thortveitite-type Mg2As2O7 in C2/m, #12, uniaxial strain ε = -0.8% along [100] | DFT (PBEsol) | atomic volume 11.8 Å3/atom; vs expt.: unstrained Mg2As2O7 (C2/m): volume = 11.77 Å³/atom (diffraction)
ilmenite-type ZnSnO3 in R-3, #148, under 4.5 GPa | DFT (LDA) | atomic volume 10.9 Å3/atom
BaCaF2Cl2 in P4mm, +1.6% uniaxial strain along [001] | SevenNet-0 (machine-learned potential) | atomic volume 21.0 Å3/atom
YSc3GaN5 in Cm, #8 | PET-OMAD-S (machine-learned potential) | atomic volume 11.5 Å3/atom
B3 AgCl, uniaxial strain ε = +2% along [110] | DFT (PBE) | atomic volume 27.7 Å3/atom; vs expt.: unstrained AgCl (Fm-3m): volume = 21.33 Å³/atom (diffraction)
Ga2Al3As5 in R3m, -4.5% biaxial strain in the (10-10) plane | DFT (PBE) | atomic volume 22.2 Å3/atom
alpha-BaSnP2O8, uniaxial strain ε = -1.5% along [010] | DFT (PBE) | atomic volume 14.7 Å3/atom; vs expt.: unstrained BaSnP2O8 (C2/m): volume = 14.13 Å³/atom (293 K, diffraction)
Ga3P2As in I-4m2, #119 | DFT (PBEsol) | atomic volume 20.9 Å3/atom